{"compound": "Mg2CdZn3O6", "space_group": "R3", "system": "+2.4% uniaxial strain along [0001]", "method": "GGA-PBE", "calculated energy band gap [eV]": 1.24}
{"compound": "HfZrS4", "space_group": "P-3m1", "method": "GW (G0W0 from PBE)", "calculated min. direct gap [eV]": 2.401}
{"compound": "Ge2SSe", "space_group": "R-3m", "method": "LDA", "G_VRH [GPa]": 52.72, "VRH Young's modulus [GPa]": 127.4, "second-order elastic constant C11 [GPa]": 139.6, "second-order elastic constant C12 [GPa]": 29.20, "second-order elastic constant C13 [GPa]": 49.93, "second-order elastic constant C33 [GPa]": 116.6}
{"compound": "Hf5C2Ge2Sn", "space_group": "R3m", "method": "GGA-PBEsol", "ΔEf [eV atom⁻¹]": -0.08}
{"compound": "SnZnO2", "space_group": "Pm", "system": "external pressure of 4 GPa", "method": "HSE06+D3(BJ)", "remark": "doubtful: the step to a band edge, which was taken from another method's bands, may not hold here", "calculated energy band gap [eV]": 0.24}
{"compound": "WZ gallium arsenide", "system": "(0001) biaxial strain, ε = +2.4%", "method": "GGA-PBE", "lattice parameter a [Å]": 4.147, "lattice parameter c [Å]": 6.625, "density [g/cm^3]": 4.868, "mean nearest-neighbour distance [Å]": 2.504, "smallest first-neighbour distance of gallium [Å]": 2.504, "distance from Ga to its farthest first-shell neighbor [Å]": 2.527, "measured": "unstrained GaAs (P63mc): a = 3.989, c = 6.564 Å (powder); unstrained GaAs (zincblende, F-43m): density = 5.32 g/cm³ (300 K)"}
{"compound": "TaNbRu2", "space_group": "P4mm", "method": "r²SCAN+D3(BJ)-ATM", "density of electronic states g(E) within roughly 0.4 eV on either side of the Fermi level [states/eV per atom]": 0.758}
{"compound": "Ta3Nb3Si2", "space_group": "R32", "method": "MACE-MPA-0 (machine-learned potential)", "volume per atom [A^3/atom]": 16.5}
{"compound": "W2Mo3", "space_group": "C2/m", "system": "-0.75% axial strain in the [100] direction", "method": "GGA-PBEsol", "volume per atom [A^3/atom]": 15.4}
{"compound": "Ti2CN", "space_group": "R-3m", "system": "+3% biaxial strain in the (0001) plane, other dimensions held", "method": "r²SCAN", "density of electronic states g(E) within roughly 0.2 eV on either side of the Fermi level [states/eV per atom]": 0.337, "average band velocity magnitude at EF [10⁵ m/s]": 5.838, "total energy per atom referenced to zero strain [meV per atom]": 35.29, "mean in-plane stress (negative in compression) [GPa]": 18.27}
{"compound": "Hg4SSe2Te", "space_group": "P3m1", "method": "MACE-MPA-0 (machine-learned potential)", "G_VRH [GPa]": 13.25, "VRH Young's modulus [GPa]": 35.74, "second-order elastic constant C11 [GPa]": 58.52, "second-order elastic constant C12 [GPa]": 33.99, "second-order elastic constant C13 [GPa]": 25.93, "second-order elastic constant C33 [GPa]": 65.28}
{"compound": "LiAlPb2O6", "space_group": "Pmm2", "method": "GGA-PBE", "density [g/cm^3]": 6.435, "mean nearest-neighbour distance [Å]": 2.035, "lattice parameter a [Å]": 3.368, "lattice parameter b [Å]": 10.13, "lattice parameter c [Å]": 4.117, "average distance from the Pb site to its 5 nearest neighbors [Å]": 2.172}
{"compound": "NaCu3F7", "space_group": "C2/c", "method": "GGA-PBE", "remark": "doubtful", "maximum site-projected spin moment [Bohr magnetons]": 0.664}
{"compound": "AuSi4", "space_group": "Ccce", "system": "external pressure of 10 GPa", "method": "GGA-PBEsol", "volume per atom [A^3/atom]": 14.8}
{"compound": "NiCu2Sn", "space_group": "P-6m2", "system": "on the lattice of AgCu2Sn", "method": "LDA", "density of electronic states g(E) within roughly 0.2 eV on either side of the Fermi level [states/eV per atom]": 0.630, "average band velocity magnitude at EF [10⁵ m/s]": 5.397}
{"compound": "InGaSe2", "system": "2D form, +3.2% uniaxial strain along the shortest lattice vector, other dimensions fixed", "method": "HSE06@PBE", "calculated energy band gap [eV]": 2.15}